Computed values

Measurements on GeLi2O3 (Cmc21) find a volume of 10.66 Å³/atom (diffraction). We ran BLYP on GeLi₂O₃ [No. 36] and found that its V/N is 11.2 A^3/atom. As measured, LaTi2Al20 (Fd-3m) has a volume of 17.52 Å³/atom (298 K, diffraction). When LaTi2Al20 [Fd-3m] is calculated with DFT-r2SCAN, the V/N is 17.1 A^3/atom. When WB (I41/amd) is measured, the volume is 10.27 Å³/atom (diffraction). When α-WB [I41/amd] is calculated with LAK, the V/N is 10.5 A^3/atom. In experiments on Bi2Ca (Cmcm), the volume is 30.82 Å³/atom (diffraction). When Bi₂Ca [No. 63] is calculated with r2SCAN0, the V/N is 30.9 A^3/atom.